First-principles data

formula & symmetry & case & method & remark & result & measured \\
\hline
(100)-oriented AuPdTi surface & I4mm, tetragonal & film thickness 8.3 Å & r²SCAN & - & density of states N(E) averaged over approximately E$_F$ ± 0.2 eV 0.981 states/eV per atom & - \\
Co$_3$Mo$_2$Pt$_4$ & C2/m, monoclinic & - & EAM (force field) & - & cell volume per atom 14 Å³ per atom & - \\
CaGeSr & P4/nmm, tetragonal & - & GGA-PBEsol & - & cell volume per atom 31 Å³ per atom & CaGeSr (Pnma): volume = 30.77 Å³/atom (diffraction) \\
(0001)-oriented AlFe$_2$ surface & P$\bar{3}$m1, trigonal & film thickness 12.7 Å & GGA-PBEsol & - & density of states N(E) averaged over approximately E$_F$ ± 0.2 eV 0.688 states/eV per atom; spin polarization P close to the Fermi level -23.35 %; largest atomic spin magnetic moment 2.368 Bohr magnetons; E$_{MCA}$ (positive: easy axis, negative: easy plane) -0.044 meV per atom; local orbital moment on the most magnetic species 0.050 Bohr magnetons & - \\
ordered GaAs$_{0.875}$Sb$_{0.125}$ & Pm, monoclinic & neutral Ga vacancy (site 2 of 8), 32-atom supercell & r²SCAN & - & average displacement of first-nearest-neighbor atoms away from the defect site -0.267 Å; max. displacement of host atoms 0.535 Å & - \\
(100)-oriented RuSn$_3$Y surface & I4mm, tetragonal & film thickness 9.3 Å & GGA-PBEsol & doubtful: the cells may differ in a second way, such as a distortion that only some of them made, so their differences needn't come from the stated change & surface energy 0.8 J/m^2 & - \\
zinc blende beryllium selenide & - & Sn substitutional on Se, 1/27 substitution & GGA-PBEsol & doubtful: the moment doesn't fit the electron count, so bands are partly filled on this k-mesh & total magnetization of the cell 1.778 Bohr magnetons; largest atomic spin magnetic moment 0.291 Bohr magnetons & - \\
MgYAu2 & Fm-3m & Ni substituting for Au, 1 in 16 & OFR2 & - & density of states N(E) averaged over approximately E$_F$ ± 0.4 eV 0.545 states/eV per atom & - \\
Ge$_5$MoSi$_5$W$_4$ & P1, triclinic & Bi substitutional on Ge (next to 2 Ge, 3 Si and 5 W), 1/10 substitution & vdW-DF3-opt1 & doubtful: it includes the strain energy of another functional's geometry & substitutional energy 3.0 eV & - \\
Cr1 I6 Li1 Rb2 & P-3m1 & - & HSE & - & total magnetic moment per atom 0.3 μB/atom & - \\
(110)-oriented Br$_6$K$_2$Ru surface & C2/m, monoclinic & film thickness 11.7 Å & r²SCAN+D3(BJ) & - & total magnetic moment per atom 0.2 μB/atom & - \\
Pt$_2$Se$_8$SnTi & Cm, monoclinic & sheet, 1-layer & r²SCAN+D3(BJ) & - & computed lowest direct bandgap 0.724 eV & - \\
MnPd$_3$ & P6$_3$/mmc, hexagonal & neutral C interstitial, 24-atom supercell & GGA-PBEsol & - & density of states N(E) averaged over approximately E$_F$ ± 0.4 eV 0.895 states/eV per atom; spin polarization P close to the Fermi level 12.59 %; total magnetization of the cell 25.69 Bohr magnetons; largest atomic spin magnetic moment 3.904 Bohr magnetons & - \\
(10$\bar{1}$0)-oriented La$_3$NiSn surface & P6$_3$/mmc, hexagonal & film thickness 12.8 Å & HISS & - & work function Φ 3.0 eV & - \\
Fr2Pd3Te4 & Fmmm & Ba substituting for Fr, 1 in 8 & r²SCAN & - & substitutional energy -0.3 eV & - \\
Ge$_4$Si$_7$Sn & Cm, monoclinic & - & WC & doubtful: it includes the strain energy of another functional's geometry & formation energy from the elements 0.1 eV/atom & - \\
Ti3Mo2Pt & Cmmm & (010) surface, 19.9 Å film & MS-PBEl & doubtful: it includes the strain energy of another functional's geometry & surface energy 2.3 J/m^2 & - \\
B$_4$C$_4$La & P$\bar{6}$m2, hexagonal & - & optPBE-vdW & doubtful: the cell and its end members may not have kept one structure & enthalpy of mixing ΔH$_{mix}$ from the P6/mmm end members LaC$_8$ and LaB$_8$ -358.9 meV per atom & - \\
Al$_2$Ba$_3$GeSi & Imm2, orthorhombic & - & GGA-PBEsol & - & Debye characteristic temperature from elastic data 232.6 K & - \\
AuCuSi & F$\bar{4}$3m, cubic & Pt substitutional on Cu, 1/8 substitution & r²SCAN & - & a 5.759 Å; average nearest-neighbor distance at the 4-coordinate dopant site 2.471 Å; ΔV$_{atom}$/V$_{atom}$ 0.678 % & - \\
Ti5S4 & I4/m & N substituting for S, 1 in 12 & GGA-PBEsol & - & substitutional energy 1.0 eV & - \\
RhRu$_{15}$ & Amm2, orthorhombic & neutral Rh antisite on the Ru site (site 11 of 11), Ru-rich case, periodic cell with 48 atoms & r²SCAN & - & defect formation enthalpy ΔH$_f$ 0.1 eV & - \\
N$_6$NbTi$_2$Zr$_3$ & P3m1, trigonal & - & HSEsol & - & density of states N(E) averaged over approximately E$_F$ ± 0.4 eV 0.301 states/eV per atom & - \\
NbWMoSe6 & Cm & Bi substituting for Se (site 3 of 6), 1 in 18 & mBEEF & doubtful: it includes the strain energy of another functional's geometry & substitutional energy 1.9 eV & - \\